Simulation summary

r2SCAN meta-GGA predicts that MnPt2Ni2 in C2/m has a lattice constant a of 4.678 Å, a lattice constant b of 2.702 Å, a lattice constant c of 10.71 Å, a density of 13.95 g/cm³, a mean distance to the nearest neighbour of 2.556 Å and a mean distance from Mn to its 12 nearest neighbours of 2.602 Å.

r2SCAN meta-GGA gives YScIn2N4 in P4mm a lattice constant a of 3.339 Å, a lattice constant c of 9.279 Å, a density of 6.733 g/cm³, a mean distance to the nearest neighbour of 2.271 Å, a shortest distance from N to its first shell of neighbours of 2.241 Å and a longest distance from N to its first shell of neighbours of 2.485 Å.

r2SCAN meta-GGA predicts that Ti2MoAlN2 in Imm2 has a lattice constant a of 4.097 Å, a lattice constant b of 4.211 Å, a lattice constant c of 8.354 Å, a density of 5.684 g/cm³, a mean distance to the nearest neighbour of 2.009 Å and a shortest distance from Ti to its first shell of neighbours of 2.041 Å.

r2SCAN meta-GGA gives Ru3As7P5 in P1 (+2% uniaxial strain along [010]) a lattice constant a of 4.894 Å, a lattice constant b of 7.637 Å, a lattice constant c of 7.839 Å, a density of 6.114 g/cm³, a mean distance to the nearest neighbour of 2.315 Å and a shortest distance from P to its first shell of neighbours of 2.288 Å.

r2SCAN meta-GGA gives 3R β-CuCNS in R3m a lattice constant a of 3.788 Å, a lattice constant c of 16.38 Å, a density of 2.977 g/cm³, a mean distance to the nearest neighbour of 1.469 Å, a shortest distance from S to its first shell of neighbours of 1.661 Å and a longest distance from S to its first shell of neighbours of 1.661 Å. As measured, it has a = 3.857, c = 16.449 Å (3-layer polytype, powder X-ray diffraction). As measured, CuCNS (phase not stated) has a density of 2.85 g/cm³ (described as amorphous powder).

HSE06 hybrid DFT gives LiIn2SbTe2 in I-4m2 (+0.75% biaxial strain in the (110) plane) a lattice constant a of 4.560 Å, a lattice constant c of 19.62 Å, a density of 4.994 g/cm³, a mean distance to the nearest neighbour of 2.793 Å, a shortest distance from Li to its first shell of neighbours of 2.769 Å and a longest distance from Li to its first shell of neighbours of 2.769 Å.

r2SCAN meta-GGA predicts that Sr2ZrTiO6 in C2/m has a lattice constant a of 9.801 Å, a lattice constant b of 5.670 Å, a lattice constant c of 5.700 Å, a density of 5.278 g/cm³, a mean distance to the nearest neighbour of 2.093 Å and a β of the conventional cell of 125.4 °.

r2SCAN meta-GGA gives Hf4C3N in P4/mmm a lattice constant a of 3.259 Å, a lattice constant c of 9.245 Å, a density of 12.92 g/cm³ and a mean distance to the nearest neighbour of 2.286 Å.

r2SCAN meta-GGA gives MgRuPdIn in F-43m a lattice constant a of 6.345 Å, a density of 9.011 g/cm³, a mean distance to the nearest neighbour of 2.748 Å, a shortest distance from In to its first shell of neighbours of 2.748 Å and a longest distance from In to its first shell of neighbours of 2.748 Å.

r2SCAN+rVV10 gives Zr2S2SeTe in P3m1 a lattice constant a of 3.776 Å, a lattice constant c of 12.41 Å, a density of 4.913 g/cm³ and a mean distance to the nearest neighbour of 2.642 Å.

r2SCAN meta-GGA predicts that LaYTa2O8 in P2 (biaxial ε∥ = -2.4%, (001) plane) has a lattice constant a of 5.088 Å, a lattice constant b of 5.469 Å, a lattice constant c of 5.497 Å, a density of 7.838 g/cm³, a mean distance to the nearest neighbour of 1.979 Å and a shortest distance from Ta to its first shell of neighbours of 1.851 Å.

DFT (PBEsol) predicts that SrAgZnAl2 in Imm2 has a lattice constant a of 4.357 Å, a lattice constant b of 4.370 Å, a lattice constant c of 11.00 Å, a density of 4.993 g/cm³ and a mean distance to the nearest neighbour of 2.729 Å.

r2SCAN meta-GGA gives ZrTi3S8 in R-3m (at 1.5 GPa) a lattice constant a of 6.903 Å, a lattice constant c of 17.60 Å, a density of 3.369 g/cm³, a mean distance to the nearest neighbour of 2.436 Å, a shortest distance from Zr to its first shell of neighbours of 2.538 Å and a longest distance from Zr to its first shell of neighbours of 2.538 Å.

DFT (PBEsol) predicts that Cs2AgTaSe4 in Fddd (-1% [010] uniaxial strain) has a lattice constant a of 6.045 Å, a lattice constant b of 14.31 Å, a lattice constant c of 25.15 Å, a density of 5.316 g/cm³, a mean distance to the nearest neighbour of 2.734 Å and a shortest distance from Ag to its first shell of neighbours of 2.613 Å.

r2SCAN meta-GGA gives Co4Rh in I4/m (biaxial ε∥ = +1%, (001) plane) a lattice constant a of 5.765 Å, a lattice constant c of 3.526 Å, a density of 9.597 g/cm³, a mean distance to the nearest neighbour of 2.515 Å, a shortest distance from Rh to its first shell of neighbours of 2.557 Å and a longest distance from Rh to its first shell of neighbours of 2.569 Å.

r2SCAN meta-GGA gives Ta5Ru in C2/m (-1.5% [010] uniaxial strain) a lattice constant a of 10.38 Å, a lattice constant b of 3.195 Å, a lattice constant c of 6.530 Å, a density of 16.32 g/cm³, a mean distance to the nearest neighbour of 2.773 Å and a shortest distance from Ta to its first shell of neighbours of 2.764 Å.